DFT results

Calculations on hcp Au in P63/mmc with r2SCAN (remark: doubtful: the k-mesh, or the interpolation on it, may be too coarse) yield an a-axis lattice constant of 2.884 angstrom and a lattice constant c of 4.901 angstrom. In the lab, it shows a = 2.9, c = 4.88 Å (diffraction).
Calculations on a substitutional bismuth impurity at the silicon site (Bi<sub>Si</sub>) (6-fold site) in Pt<sub>2</sub>Si<sub>3</sub> in P6<sub>3</sub>/mmc (with 16.7% bismuth) with r2SCAN yield an a-axis lattice constant of 3.959 angstrom, a lattice constant c of 12.98 angstrom, an average nearest-neighbor distance at the 6-coordinate dopant site of 2.985 angstrom and a relative change in volume per atom of 10.85 %.
With r2SCAN, we obtain for AgNiS<sub>4</sub> in P2/c an a-axis lattice constant of 7.716 angstrom, a b lattice parameter of 3.980 angstrom and a lattice constant c of 8.436 angstrom.
Calculations on ZnCd<sub>2</sub>S<sub>3</sub> in P6<sub>3</sub>mc with r2SCAN yield an a-axis lattice constant of 4.029 angstrom and a lattice constant c of 20.00 angstrom.
Calculations on a substitutional nickel impurity at the cobalt site (Ni<sub>Co</sub>) (site 5 of 5) in Co<sub>9</sub>Fe in P-6m2 (with 11.1% nickel) with r2SCAN yield an a-axis lattice constant of 2.478 angstrom, a lattice constant c of 20.31 angstrom, an average nearest-neighbor distance at the 12-coordinate dopant site of 2.488 angstrom and a relative change in volume per atom of -0.225 %.
With r2SCAN, we obtain for ordered Sn<sub>0.25</sub>Si<sub>0.75</sub> in P1 an a-axis lattice constant of 4.038 angstrom, a b lattice parameter of 6.989 angstrom and a lattice constant c of 7.027 angstrom.
With r2SCAN, we obtain for a substitutional molybdenum impurity at the titanium site (Mo<sub>Ti</sub>) (8-fold site) in CuTi<sub>5</sub>Sb<sub>3</sub> in P6<sub>3</sub>/mcm (1 out of 20) an a-axis lattice constant of 8.134 angstrom, a lattice constant c of 5.476 angstrom, an average nearest-neighbor distance at the 8-coordinate dopant site of 2.843 angstrom and a relative change in volume per atom of -0.298 %.
With HSE06, we obtain for S substituting for Br (next to 3 Pb) in a sheet of CaPb2Br6 (1 in 18) an a-axis lattice constant of 4.393 angstrom, a b lattice parameter of 22.77 angstrom, a geometric thickness (center to center of the outermost atoms) of 3.381 angstrom, an average nearest-neighbor distance at the 3-coordinate dopant site of 2.787 angstrom and a relative change in area per atom of -1.444 %.